DFT results

Task: estimate the DFT-LDA result for tetragonal U2RuGa8 (space group P4/mmm) (remark: not the ground state).
Answer: D(E) averaged from about 0.4 eV below to about 0.4 eV above E_F 1.207 states/eV per atom and spin polarisation of the electronic states near the Fermi level 17.43 %

Task: estimate the DFT (PBEsol) result for orthorhombic Cu3ZnAl2 (space group Imma).
Answer: D(E) averaged from about 0.4 eV below to about 0.4 eV above E_F 0.195 states/eV per atom

Task: estimate the TM result for tetragonal BaSrCo4P8 (space group P4/mmm) (under biaxial strain of +3% in the (001) plane).
Answer: D(E) averaged from about 0.4 eV below to about 0.4 eV above E_F 0.543 states/eV per atom

Task: estimate the DFT (PBEsol) result for cubic Ce3Te4 (space group I-43d).
Answer: D(E) averaged from about 0.4 eV below to about 0.4 eV above E_F 3.312 states/eV per atom, spin polarisation of the electronic states near the Fermi level 80.73 % and maximum spin magnetic moment on a single atom 1.096 μ_B
Measurements on it find an ordered moment of 0.66 μB (for Ce, at 1.5 K, by neutron diffraction, on a powder).

Q: What does r2SCAN meta-GGA give for Mg5CrNi2O8 (space group P4/mmm)?
A: The D(E) averaged from about 0.4 eV below to about 0.4 eV above E_F is 0.147 states/eV per atom, the spin polarisation of the electronic states near the Fermi level is -53.79 %, the polycrystalline shear modulus in the Voigt-Reuss-Hill approximation is 103.2 GPa, the E_VRH is 260.2 GPa, the C11 is 272.6 GPa and the C12 is 151.1 GPa.

Task: estimate the SCAN+rVV10 result for Hf3TiC2Se2 (space group P-3m1).
Answer: D(E) averaged from about 0.4 eV below to about 0.4 eV above E_F 0.223 states/eV per atom

Task: estimate the DFT (PBEsol) result for monoclinic Mg4NiPtS8 (space group C2/m) (uniaxial ε_[100] = +1.6%, ε_⊥ = 0) (remark: doubtful: the average over energy may be far from the value at the Fermi level itself, and can even change the other way).
Answer: D(E) averaged from about 0.4 eV below to about 0.4 eV above E_F 0.355 states/eV per atom

Task: estimate the MS1 result for tetragonal Ca2CrO4 (space group I4/mmm) (FM state).
Answer: D(E) averaged from about 0.4 eV below to about 0.4 eV above E_F 0.289 states/eV per atom, spin polarisation of the electronic states near the Fermi level 99.77 % and maximum spin magnetic moment on a single atom 1.897 μ_B

Q: What does HSE06 hybrid DFT give for trigonal NbMo2SiC4 (space group P3m1) (P3m1 atomic arrangement with 20% mixed pairs)?
A: The D(E) averaged from about 0.4 eV below to about 0.4 eV above E_F is 0.335 states/eV per atom.

Task: estimate the DFT-LDA result for orthorhombic Ba4MnCuSi6 (space group Fmm2) (remark: not the ground state).
Answer: D(E) averaged from about 0.4 eV below to about 0.4 eV above E_F 0.584 states/eV per atom, spin polarisation of the electronic states near the Fermi level -22.05 % and maximum spin magnetic moment on a single atom 3.133 μ_B

Task: estimate the AM05 result for Al3B4N5As2 (space group Imm2).
Answer: D(E) averaged from about 0.4 eV below to about 0.4 eV above E_F 0.108 states/eV per atom

Q: What does r2SCAN meta-GGA give for hexagonal YHf3N4 (space group P63/mmc)?
A: The D(E) averaged from about 0.4 eV below to about 0.4 eV above E_F is 0.277 states/eV per atom, the polycrystalline shear modulus in the Voigt-Reuss-Hill approximation is 163.5 GPa, the E_VRH is 400.4 GPa, the C11 is 456.5 GPa, the C12 is 129.7 GPa and the C13 is 139.8 GPa.